PBEsol+DMFT gives monoclinic Ta₅NbTe₈ (space group #6) a theoretical E_gap of 0.00 eV. r2SCAN+D3(BJ)+SOC gives substitutional Zn on the Pd site (next to 7 Mg, 6 Pd and 1 Sn) in monoclinic Mg₅Pd₆Sn (space group #10) (1 of 12 replaced) a density of states within about 0.4 eV of the Fermi energy of 0.340 states/eV per atom. PBEsol+D3(BJ) gives neutral interstitial F in orthorhombic SrCaGa₄O₈ (space group #44) (28 atoms per supercell, pure elements as reference) (remark: doubtful: it includes the strain energy of another functional's geometry) a formation energy E_f of -1.06 eV. rVV10 predicts that monoclinic VSnPtS₆ (space group #8) has a total magnetic moment per atom of 0.12 Bohr magnetons per atom. PBEsol predicts that the (0001) surface of D024 TiPt3 (space group P63/mmc) (15.7 Å film) has a work function φ of 5.33 eV. In the lab, TiPt3 (Pm-3m) shows a work function of 5.02 eV (single crystal, (111) face, ultraviolet photoelectron spectroscopy). MS-PBEl gives orthorhombic Sc₃SiSe₂ (space group #71) (remark: doubtful: it includes the strain energy of another functional's geometry) a formation energy from the elements of -1.37 eV per atom. HSE06+BSE gives rhombohedral CuSiAsS(112̄0) surface (space group #160) (3.8 Å thick film) a binding energy of the first direct exciton of 0.722 eV and an energy of the first bright exciton of 1.289 eV. r2SCAN gives Sn substituting for Sb in Sr3Pd4Bi2Sb2 (space group P-3m1) (16.7% Sn) a density of states within about 0.4 eV of the Fermi energy of 0.379 states/eV per atom.